First-principles data

Crystal  Symmetry  Case  Theory  Remark  Result  experimental value
rock-salt SrSe  Fm-3m  -1.6% strain applied along the [110] axis  LDA  -  volume 28.6 Å³/atom  unstrained SrSe (Fm-3m): volume = 30.23 Å³/atom (diffraction)
rock-salt CaSe  Fm-3m  -3% biaxial strain in the (001) plane  AM05  doubtful  CBM effective mass 0.36 m_0  -
FeSeS  P2/m  1/1 SL  PBE  -  volume 15.3 Å³/atom  -
PdNiSi4  P4/mmm  -  r2SCAN  -  E_f -0.23 eV/atom  -
InGa3As4  I-42m  -  PET-MAD-S 1.6 (machine-learned potential)  -  volume 24.2 Å³/atom  -
zinc-blende BP  -  +2.4% strain along [001], no Poisson relaxation  PBE+D3(BJ)  -  CBM effective mass 0.31 m_0  unstrained BP (zincblende, F-43m): electron mass = 0.67 m_e (300 K)
zinc-blende SiC  -  +3% strain applied along the [111] axis  GFN1-xTB (tight binding)  -  strain energy 12.55 meV atom⁻¹; uniaxial stress (tension positive) 11.77 GPa  -
CaMg2Bi2  P-3m1  -  PBEsol  -  CBM effective mass 0.04 m_0  -
CaF2  Fm-3m  (001) plane strained biaxially by -1.5%, remaining dimensions unchanged  PBEsol  -  mean nearest-neighbour distance 2.326 Å; minimum first-shell distance around F 2.326 Å; longest F–neighbour distance in the first coordination sphere 2.326 Å  -
delafossite CuAlO2  R-3m  -  PET-OMAD-S (machine-learned potential)  -  Debye temperature ΘD from the average sound velocity 599.1 K  -
half-Heusler ScNiSb  -  -  PBEsol  -  lowest zone-centre optic mode frequency (negative when imaginary) 204.7 1/cm; mean κ_lat (T = 300 K) 15.07 W m⁻¹ K⁻¹; directionally averaged lattice thermal conductivity at 300 K without isotope scattering 15.55 W m⁻¹ K⁻¹  thermal conductivity = 8.1 W/(m K) (295 K, measured total)
Mg6SbAs3  Cm  -  GLLB-SC  -  hole conductivity effective mass (directional harmonic mean) 0.245 m_0  -
VWCN  R3m  -  r2SCAN  -  E_f -0.42 eV/atom  -
Cu3Au-type ZrIr3  -  (001) biaxial strain, ε = +3%  PBEsol  -  ρ0λ within the basal plane 8.258 10⁻¹⁶ Ω m²; ρλ figure of merit for c-axis transport 7.117 10⁻¹⁶ Ω m²; strain energy 34.77 meV atom⁻¹; ⟨σ∥⟩ (tension positive) 12.04 GPa  -
GaAlSb2  P3m1  -  PBE+D3(BJ)  -  theoretical Eg (direct) 0.240 eV  -
BaAg2S2  I4/mmm  -  PBEsol  -  CBM effective mass 0.18 m_0  -
TiNb2  P-3m1  -  PBEsol  -  electron-phonon resistivity at 300 K 51.9 μΩ·cm  -
Hf3TiH8  I4/mmm  -  PET-OMAD-S (machine-learned potential)  -  volume 8.1 Å³/atom  -
tetragonal YC2  -  +1.5% shear deformation between [001] and [100]  MACE-MPA-0 (machine-learned potential)  -  lowest zone-centre optic mode frequency (negative when imaginary) 283.1 1/cm  -
rock-salt CaS  -  -  r2SCAN  without LO-TO splitting  ω_max(Γ) 226 1/cm  highest zone-centre phonon = 229 cm⁻¹ (single crystal, infrared reflection)
AlB2-type MgB2  -  -1.5% strain along [11-20], no Poisson relaxation  PBEsol  -  λep 0.583; electronic mean free path ℓ at 300 K 20.04 nm  unstrained MgB2 (P6/mmm): electron–phonon coupling constant = 0.89 (polycrystal, 87.7% dense, by McMillan's formula, McMillan formula with Tc = 39 K)
In2AlNAs2  I-4m2  -  PET-MAD-S 1.6 (machine-learned potential)  -  volume 21.8 Å³/atom  -
cubic ZrC  -  -  PBEsol  -  average DOS within approximately ±0.2 eV of the Fermi level 0.154 states/eV per atom; mean magnitude of the group velocity on the Fermi surface 5.583 10⁵ m/s; Hill shear modulus 171.1 GPa; VRH Young's modulus 413.5 GPa; elastic stiffness c11 499.3 GPa; elastic stiffness c12 105.2 GPa  shear modulus = 170 GPa (cubic, 293 K, polycrystal average from single-crystal data), Young's modulus = 400 GPa (298 K), C11 = 472 GPa (rock salt, single crystal), C12 = 100 GPa (rock salt (B1))
InP  -  -  PBEsol  -  hole conductivity effective mass (directional harmonic mean) 0.111 m_0; Hill shear modulus 32.28 GPa; VRH Young's modulus 83.42 GPa; elastic stiffness c11 94.73 GPa; elastic stiffness c12 53.03 GPa  hole mass = 0.64 m_e (weighted average), shear modulus = 33 GPa, Young's modulus = 93.8 GPa (zincblende, isotropic polycrystal average), C11 = 102.2 GPa (single crystal, 298 K), C12 = 57.6 GPa (cubic ZnS structure)